{"compound": "Mo₂S₃Te", "space_group": "P3m1, no. 156", "system": "-0.5% [112̄0] uniaxial strain", "method": "rev-vdW-DF2", "calculated direct band gap [eV]": 0.786}
{"compound": "LiNa₄F₅", "space_group": "R3̄m, no. 166", "method": "WC", "volume per atom [Å³ per atom]": 12}
{"compound": "In₂SbF", "space_group": "P4/nmm, no. 129", "system": "in the In₂AsF lattice", "method": "DFT (PBEsol)", "D(E) averaged from about 0.2 eV below to about 0.2 eV above EF [states/eV per atom]": 0.383}
{"compound": "zinc-blende boron phosphide", "space_group": "F4̄3m, no. 216", "measured": "band gap = 2.0 eV (zinc blende)", "method": "GW (G₀W₀@PBE)", "calculated E_gap [eV]": 2.0}
{"compound": "AlTi₄N₃", "space_group": "P6₃/mmc, no. 194", "measured": "volume = 11.33 Å³/atom (diffraction)", "method": "CHGNet 0.3.0 (machine-learned potential)", "volume per atom [Å³ per atom]": 11}
{"compound": "Al₂Pt₂Gd₃", "space_group": "Pbcm, no. 57", "method": "PBE+U", "formation energy per atom [eV per atom]": -0.9}
{"compound": "Gd2Co5Si8", "space_group": "P-3m1", "method": "PBE+U", "maximum spin magnetic moment on a single atom [Bohr magnetons]": 6.900}
{"compound": "In2CdSnO4", "space_group": "P4mm", "method": "rVV10", "calculated E_gap [eV]": 0.2}
{"compound": "2H-PbI2", "space_group": "P-3m1", "measured": "band gap = 2.6 eV (300 K)", "method": "GW (G₀W₀@LDA)", "calculated direct band gap [eV]": 3.116}
{"compound": "Ge₂Sc₂S₂Te₃", "space_group": "Cm, no. 8", "method": "r2SCAN meta-GGA", "unit cell dimension a [Å]": 12.80, "b-axis length [Å]": 5.721, "c-axis length [Å]": 9.036, "density [g/cm3]": 4.776, "average distance from each atom to its closest neighbor [Å]": 2.621, "cell angle beta (conventional cell) [°]": 134.2}
{"compound": "Hg₃Cd₃Se₂Te₄", "space_group": "P3m1, no. 156", "method": "Stillinger-Weber (force field)", "Voigt–Reuss–Hill shear modulus [GPa]": 18.95, "isotropic Young's modulus in the Voigt–Reuss–Hill (VRH) scheme [GPa]": 49.93, "elastic stiffness constant C11 [GPa]": 73.18, "elastic stiffness constant C12 [GPa]": 33.07, "elastic stiffness constant C13 [GPa]": 30.43, "elastic stiffness constant C33 [GPa]": 75.70}
{"compound": "WMoO6", "space_group": "P4/mmm", "method": "DFT-LDA", "remark": "doubtful", "D(E) averaged from about 0.2 eV below to about 0.2 eV above EF [states/eV per atom]": 0.126}